| Crystal | Symmetry | System | Functional | Remark | Result | measured |
|---|---|---|---|---|---|---|
| YSc₂InN₄ | No. 166 | - | PBEsol | - | stiffness matrix element C33 368.8 GPa; stiffness matrix element C44 105.4 GPa; Poisson's ratio (Hill) 0.241; speed of sound (longitudinal, polycrystalline) 7.718 km s⁻¹; shear sound speed (polycrystalline) 4.510 km s⁻¹; ΘD (elastic) 645.1 K | - |
| Fe₂Ni | No. 139 | at 1.5 GPa | PET-OMat-S (machine-learned potential) | - | average volume per atom 11 Å^3/atom | - |
| CuGe₂SnO₅ | No. 156 | +1.5% biaxial strain in the (0001) plane, other dimensions held | rev-vdW-DF2 | - | nearest-neighbor distance averaged over all atoms 2.038 angstrom; distance from oxygen to the closest atom in its first coordination shell 1.860 angstrom; longest O–X distance (X = first-shell neighbor) 2.130 angstrom | - |
| Ca₂AsCl | No. 156 | - | PBE+D3 | - | softest optical mode frequency at q = 0 (negative if unstable) 89.17 cm^-1 | - |
| FeSn2 | Fmmm | - | PBE | - | average volume per atom 19 Å^3/atom | FeSn2 (I4/mcm): volume 18.92 Å³/atom (295 K, diffraction) |
| CoAgCu₂ | No. 25 | +0.8% uniaxial strain along [001] | PBEsol | doubtful | uniaxial tensile stress (negative in compression) 1.049 GPa | - |
| Ba₂SrTi₃O₉ | No. 38 | - | PBE | - | average electron effective mass 0.64 m_0 | - |
| ThRu₂Si₂ | No. 139 | - | PBEsol | - | stiffness matrix element C33 272.6 GPa; stiffness matrix element C44 93.70 GPa; Poisson's ratio (Hill) 0.281; speed of sound (longitudinal, polycrystalline) 5.618 km s⁻¹; shear sound speed (polycrystalline) 3.103 km s⁻¹; ΘD (elastic) 401.0 K | - |